Computed values

r2SCAN+rVV10 predicts that ramsdellite-type titanium(IV) oxide has a mean atomic volume of 11.1 Å³ per atom. In experiments on TiO2 (Pnma), the volume is 11.43 Å³/atom (diffraction).